Simulation summary

According to r2SCAN+D3(BJ), a sheet of SnO2 in P63mc (2 layers) has a me* of 0.30 m_e.

According to DFT (LDA), a substitutional Zn impurity at the Co site in trigonal Co2NiSi6 in #164 (sublattice concentration 1/8) has a unit-cell parameter a of 3.772 Å, a c of 9.221 Å, an average distance from the dopant site to its 8 nearest neighbors of 2.420 Å and a change in cell volume per atom of 1.781 %.

According to DFT (r2SCAN), tetragonal Ba2SrSnHf4O12 in #139 has a hole effective mass (harmonic mean over directions) of 1.138 m_e.

According to vdW-DF2, the (001) facet of rutile VO2 (d_slab = 4.3 Å) has a theoretical band gap Eg of 0.00 eV. Experiment gives bulk VO2 (monoclinic, P21/c) a band gap of 0.7 eV (low-temperature semiconducting phase).

According to HSE06@PBE, the (001) facet of monoclinic GeSiN2O in #4 (d_slab = 4.8 Å) has a theoretical Eg^dir of 4.200 eV.

At the DFT-PBEsol level, the (11-20) facet of rhombohedral Sn2PbSi in #160 (d_slab = 4.5 Å) shows an average nearest-neighbor distance ⟨dNN⟩ of 2.762 Å, a slab thickness between the outermost nuclei of 2.818 Å and a minimum interatomic distance of 2.653 Å.

At the DFT-PBE level, tetragonal spinel Mn3O4 (remark: not the ground state) shows a theoretical energy gap between occupied and unoccupied states of 0.000 eV.

According to DFT-PBE, the (100) facet of orthorhombic In2GaAsSb2 in #44 (d_slab = 8.9 Å) has an electron affinity of 3.87 eV.

According to DFT-PBEsol, the (11-20) facet of rhombohedral MgNiO2 in #166 (d_slab = 6.0 Å) has a net magnetization of 0.44 μB per atom.

According to DFT-PBEsol, the (110) facet of orthorhombic TiNbSi4 in #22 (d_slab = 8.3 Å) has a density of electronic states g(E) within roughly 0.2 eV on either side of the Fermi level of 0.488 states/eV per atom.

At the DFT (r2SCAN) level, Ba2YInSe5 in Cmc21 shows a volume per atom of 30.4 A^3/atom. In the lab, it shows a volume of 29.37 Å³/atom (153 K, diffraction).

At the DFT-PBE level, the (001) facet of orthorhombic CeFeNiSi in #63 (d_slab = 8.0 Å) (remark: doubtful) shows a net magnetization of 0.10 μB per atom.

At the MACE-MPA-0+D3(BJ) (machine-learned potential) level, tetragonal HfZr2TiO8 in #82 shows a volume per atom of 11.2 A^3/atom.

At the DFT-PBEsol level, a neutral Si vacancy in willemite-II Si3N4 in I-43d (28-atom cell) shows a total spin magnetic moment of the cell of 4 μB.

According to PET-OMat-S (machine-learned potential), P substituting for S (site 3 of 3) in W2S3Se in P3m1 (1 in 12) (remark: doubtful: it includes the strain energy of another functional's geometry) has a ΔE_sub of 1.30 eV.

According to DFT (LDA), a nanosheet of monoclinic HfZrSSe3 in #6 (number of layers: 1) has a theoretical band gap Eg of 0.42 eV.